DFT results

Formula; Space group; Case; experimental value; Functional; Remark; Calculated electronic band gap [eV]
M-type LuTaO4; C2/c; -0.5% uniaxial strain along [001]; -; DFT-HSE06; -; 5.75
Ti2CuAg3; P-6m2; -1.5% biaxial strain in the (11-20) plane; -; DFT-HSE06; -; 0.00
cotunnite (PbCl2); Pnma; -; band gap 4.86 eV (orthorhombic, 5 K, from n=1 and n=2 excitons, assumed hydrogenic, exciton series); mTASK; -; 5.84
In4Pt7Pd; P-1, #2; -; -; HSEsol; -; 0.00
Ga5P2AsSb2; R3m, #160; -; -; r²SCANh; -; 0.36
K2CaCdSb2; P-4m2; -; -; DFT-HSE06; -; 1.29
Cu2HgGeS2Te2; C2; -2% biaxial strain in the (010) plane; -; HISS; -; 1.14
GaCa3O; Pm-3m, #221; +1.6% biaxial strain parallel to (001), zero out-of-plane strain; -; DFT-HSE06; -; 0.00
zinc germanium phosphide; P-4m2, #115; under biaxial strain of +1% in the (001) plane; unstrained ZnGeP2 (I-42d): band gap 2.2 eV; DFT (LDA); doubtful: the gap is so narrow that the bands may be crossed or inverted; 0.09
WTiHfN3; I4mm, #107; -; -; sX-LDA; -; 0.00
CrTi2; Cmcm, #63; -; -; LAK; -; 0.00
TaReSi; P-62m; -; TaReSi (Ima2): band gap 0 eV (a metal, no gap); BLYP; -; 0.00